rhombohedral ZnCd₂MgTe₄ (No. 160), R3m-ordered, unlike-pair fraction 10% by GAM (remark: doubtful: it includes the strain energy of another functional's geometry) => formation energy per atom -0.4 eV atom⁻¹
rhombohedral HfCdF₆ (No. 148) by HSE06+BSE => binding energy Eb of the lowest-energy direct exciton 2.341 eV, lowest bright exciton energy 6.803 eV, index of refraction at 589 nm (excitons included) 1.509
rhombohedral ordered Hf₀.₇₅Ti₀.₂₅Fe₂ (No. 160), -1.5% equibiaxial strain in (101̄0) by r2SCAN (remark: doubtful) => computed energy band gap 0.0 eV
wolframite nickel tungstate, 8 GPa by PBEsol+U => largest single-site spin moment (m_max) 1.720 μB [experimental value: NiWO4 (P2/c): ordered moment = 2.25 μB (for Ni, by neutron diffraction, on a single crystal)]
hexagonal NpCl₃ (neptunium trichloride) (No. 176), under uniaxial strain of +0.5% in the [0001] direction by PBEsol => volume 24 Å3/atom [experimental value: unstrained NpCl3 (P63/m): volume = 25.36 Å³/atom (diffraction)]
tetragonal GaFeY (No. 129), -2% equibiaxial strain in (110) by PBEsol => electronic density of states near the Fermi level (within about 0.2 eV) 0.786 states/eV per atom, energy difference ΔE with respect to the unstrained lattice 9.448 meV per atom, average in-plane stress (σxx + σyy)/2 (tensile > 0) -4.146 GPa
orthorhombic CuRhZr₄ (No. 65) by LDA => electronic density of states near the Fermi level (within about 0.2 eV) 0.585 states/eV per atom
alpha-cobalt (No. 194), moments alternating up-down-up-down by PBEsol+SOC => total magnetic moment per atom 0.0 Bohr magnetons per atom [experimental value: Co (hexagonal, P63/mmc): saturation moment per atom = 1.715 μB (near 0 K)]
monoclinic C₃₄H₂₄S₂ (No. 15) by rVV10 => polycrystalline shear modulus in the Voigt-Reuss-Hill approximation 5.21 GPa, VRH-averaged elastic modulus E 14.01 GPa, VRH Poisson's ratio 0.344
CrO (P-62m) by LDA (remark: not the ground state) => electronic density of states near the Fermi level (within about 0.2 eV) 1.057 states/eV per atom, spin polarization ratio near the Fermi energy 86.25 %, largest single-site spin moment (m_max) 2.195 μB
trigonal Hg₄Mg₂SSe₅ (No. 156), -2% equibiaxial strain in (0001) by ωB97X => computed energy band gap 4.5 eV
orthorhombic CdRb₂Ge (No. 63) by SevenNet-l3i5 (machine-learned potential) => lowest zone-center optical phonon frequency (negative if imaginary) 28.36 cm⁻¹
RbNbCl6 (C2/m), on the lattice of RbVCl6 by HSE06 => computed energy band gap 3.4 eV
tetragonal Co₈W₃Ti (No. 115) by r2SCAN => volume 12 Å3/atom
orthorhombic Zn₂OS (No. 59) by r2SCAN => formation energy per atom -1.1 eV atom⁻¹
monoclinic Pb₄H₈N₂S₂ (No. 15) by LDA => harmonic mean of the directional hole effective masses 0.584 mₑ
trigonal Sn₆Au₃Pd (No. 156) by PBEsol => electronic density of states near the Fermi level (within about 0.2 eV) 0.413 states/eV per atom
tetragonal Au₂LaSbAs (No. 129), lattice fixed to that of LaPd₂SbAs by HSE06 => computed energy band gap 0.0 eV
tetragonal MgNa₂H₄ (No. 139) by r2SCAN => second-order elastic constant C33 62.07 GPa, second-order elastic constant C44 26.71 GPa, VRH Poisson's ratio 0.192, polycrystalline longitudinal sound velocity 6.796 km s⁻¹, polycrystalline shear wave velocity 4.197 km s⁻¹, Debye temperature (elastic) 598.2 K
triclinic C₄N₅S₃ (No. 2), +2% equibiaxial strain in (100) by rVV10 => electronic density of states near the Fermi level (within about 0.4 eV) 0.182 states/eV per atom, energy difference ΔE with respect to the unstrained lattice 0.967 meV per atom, average in-plane stress (σxx + σyy)/2 (tensile > 0) 0.606 GPa
rhombohedral PtFeF₆ (No. 148) by LDA => total magnetic moment per atom 0.5 Bohr magnetons per atom
tetragonal GaCu₂Fe (No. 123) by r2SCAN => computed energy band gap 0.0 eV
IrPt8 (I4/mmm) by PBEsol => volume 15 Å3/atom
tetragonal TaHf₂Ge₂ (No. 127) by r2SCAN => electronic density of states near the Fermi level (within about 0.2 eV) 0.345 states/eV per atom